Calculated properties

rhombohedral AuPt in R-3m by r2SCAN+rVV10 -> shear elastic modulus 51 GPa, modulus of elasticity in tension 143 GPa
Cu2ZnSiTe4 in I-4 by r2SCAN+rVV10 -> BTE-calculated LTC along the a axis at room temperature using r2SCAN 8.83 W/(m·K), lattice thermal conductivity along the b axis at room temperature (BTE, r2SCAN) 8.83 W/(m·K), κph ∥ c (300 K, BTE, r2SCAN) 8.41 W/(m·K), thermal-conductivity-weighted median phonon mean free path at room temperature from r2SCAN BTE calculations 141.8 nm, isotope-pure κph at room temperature, averaged over directions (BTE, r2SCAN) 8.89 W/(m·K), r2SCAN BTE 4ph share of heat-carrying phonon scattering at room temperature 15.1 %
hexagonal CIrV2 in P63/mmc by r²SCAN -> bulk modulus B0 293 GPa
alpha-titanium aluminum carbide 312 by anisotropic Eliashberg theory in r2SCAN -> superconducting transition temperature from anisotropic Eliashberg theory in r2SCAN, including any correction for spin-orbit coupling 0.0 K
Ti2CdC in P63/mmc, (0001) surface by PBEsol -> surface energy γ 1.58 J/m^2
orthorhombic AlCoSc in Cmcm by r²SCAN -> crystallographic density Dx 4.66 g/cm^3, crystal binding energy relative to isolated atoms 4.57 eV per atom, DOS(EF) 0.635 per eV per atom
Ti2FeSi2 in C2/m, gap: HSE06 by Meep, on r2SCAN -> mask's best-focus shift between two pitches 5.6 nm, dense-line contrast of the mask 95.9 %
BaCoO2 in P3121 by r2SCAN+U+rVV10 -> bulk modulus B0 94 GPa
(211)-oriented cubic antiperovskite AlLa3N surface by r²SCAN -> surface energy γ 1.02 J/m^2
Ca2Sn in Pnma, (111) surface by r²SCAN -> surface energy γ 0.70 J/m^2
wurtzite-derived Mg2SbN3 in Cmc21 by HSE06 -> magnetic moment 0.00 μB/atom
gamma-magnesium orthosilicate by r²SCAN -> average volume per atom 9.3 A^3/atom; vs measured: volume 9.36 Å³/atom (diffraction)
triclinic Cu2SSiTe3Zn in P1 by HSE06 -> computed band gap Eg 1.48 eV
Ta3Se2 in I4/mmm by Eliashberg theory (on r2SCAN's linear response, with PBEsol's spin-orbit correction) -> electron–phonon coupling constant times mean square phonon energy (r2SCAN, including any spin–orbit correction) 135 meV², ω_log (r2SCAN, with any SOC correction) 13.2 meV
MgTi3Ni4 in R-3m by G0W0 from r2SCAN -> G0W0 quasiparticle lifetime of electrons 2 eV above the Fermi level 3.11 fs, hot-electron inelastic mean free path at 2 eV calculated with G0W0 0.6 nm, hot-electron inelastic mean free path at 5 eV calculated with G0W0 0.7 nm, quasihole lifetime at 2 eV from one-shot GW 5.5 fs, inelastic scattering length of holes at 2 eV in the G0W0 approximation 0.6 nm
monoclinic MgO6TiTm2 in P21/c by HSE06 (remark: 4f levels left out) -> computed band gap Eg 5.00 eV
cubic ordered CdTe0.125S0.875 in F-43m by r2SCAN with the gap of HSE06, with independent particles -> maximum principal index of refraction at λ = 1550 nm 2.38
calcite-type manganese carbonate, temperature: 300 by HSE06 (remark: without scattering by spins) -> maximum directional lattice thermal conductivity κ_lat at room temperature (BTE with HSE06 force constants) 5.69 W/(m·K), isotopically pure mean κL at room temperature (HSE06, BTE) 5.67 W/(m·K), κL along a at room temperature (HSE06, BTE) 5.69 W/(m·K), lattice contribution to the thermal conductivity along b at room temperature (Boltzmann transport, HSE06 hybrid functional) 5.69 W/(m·K), c-axis lattice thermal conductivity at room temperature from the Boltzmann transport equation with HSE06 5.51 W/(m·K); vs measured: thermal conductivity 3.85 W/(m K) (polycrystal, 97% dense, 304 K, measured on a machined disk)
(10-14)-oriented rhombohedral Ca3Mg2Ni13 surface in R-3m by r2SCAN+rVV10 -> surface energy γ 1.81 J/m^2
cubic double perovskite barium magnesium tungstate by AMSET (on r2SCAN's bands) -> photodiode electron mobility μn 16.1 cm²/Vs, hole mobility in the photodiode 5.9 cm²/Vs
anti-Th3P4-type Bi3Pr4 by r2SCAN+rVV10 (remark: 4f moments left out) -> magnetic moment 0.34 μB/atom
(110)-oriented tetragonal ordered Mg0.25Hg0.25Zn0.5Se surface in I-42m by r2SCAN+rVV10 -> surface energy γ 0.50 J/m^2
(012)-oriented α-BaCu2S2 surface by r²SCAN -> surface energy γ 0.56 J/m^2
Ag2CdSiTe3S in Cm by r2SCAN+rVV10 -> computed band gap Eg 0.72 eV
orthorhombic O4RuTi in Cmmm by r²SCAN -> computed band gap Eg 0.00 eV
tetragonal BCu2InSe4 in I-4 by HSE06 -> computed band gap Eg 1.77 eV
orthorhombic AlBi3O6 in Cmc21 by r2SCANh -> computed Eg^dir 4.11 eV, computed band-gap energy (incl. SOC) 3.22 eV, crystallographic density Dx 8.22 g/cm^3, energy above the lowest-energy combination of other phases 95 meV/atom
rhombohedral Ba3Cr2Se6 in R-3c, temperature: 300, mass of: Ba, mass: 226.0 by Boltzmann equation in r2SCAN, with Ba's mass set to 226 (remark: without scattering by spins) -> r2SCAN lattice thermal conductivity κ_lat in the b direction at room temperature from the Boltzmann transport equation with one element's mass altered 0.98 W/(m·K), phonon thermal conductivity in the c direction at room temperature from the BTE with r2SCAN force constants and one element assigned a different mass 1.40 W/(m·K)
tetragonal ordered Cd0.2Zn0.8S in I-4 by HSE06 -> computed Eg^dir 3.04 eV, computed band-gap energy (incl. SOC) 3.01 eV; vs measured: Cd0.2Zn0.8S (alloy, F-43m): band gap 3.25 eV (film, 190 nm, optical absorption)
cubic V3Zn in Pm-3n by PBEsol -> average volume per atom 13.0 A^3/atom
Mg3ZnO4 in Pmn21 by r2SCAN+rVV10 -> enthalpy of formation -2.59 eV per atom
(10-12)-oriented hexagonal PdPrSb surface in P63/mmc by r²SCAN -> electron work function 3.39 eV